Compound	Space group	System	Functional	Remark	Result	measured
Cs2Pb2H3Br3	Pmm2, No. 25	-	SevenNet-l3i5 (machine-learned potential)	doubtful: it relaxed to a cell whose proportions differ from the given one's by over 8%	ΔE_f -0.6 eV atom⁻¹	-
cubic SrZrO3	-	-	DFT-PBE	-	B_0 152 GPa	SrZrO3 (Pnma): bulk modulus = 157 GPa (powder, quoted from McKnight et al. and Knight and Bull)
ordered MoS1.5Se0.5	-	sheet, biaxially strained in plane by +1%	DFT-PBEsol	doubtful	hole effective mass (harmonic mean over directions) 3.334 m_e	-
Si3GeSn2	Imm2	-0.8% uniaxial strain along [001]	DFT (r2SCAN)	-	longest Ge bond length in the first coordination shell 2.602 Å	-
B7N6Sb	I-4m2, No. 119	-	GFN1-xTB (tight binding)	-	volume 7 Å^3/atom	-
Cs2PbO3	Cmc21, No. 36	at p = 2 GPa	PBEsol+D3	-	calculated electronic band gap 1.6 eV	-
MgAl2CGe	P3m1, No. 156	at p = 6 GPa	BLYP	-	volume 15 Å^3/atom	-
Sr2RuNbO6	P4/mmm	+1% biaxial strain in the (001) plane	DFT-PBE	-	DOS within ~0.2 eV of E_F 0.251 states/eV per atom; highest spin moment of any atom 0.906 Bohr magnetons; E(ε) − E(0) 2.766 meV/atom; mean in-plane stress σ_∥ (positive = tensile) 3.684 GPa	-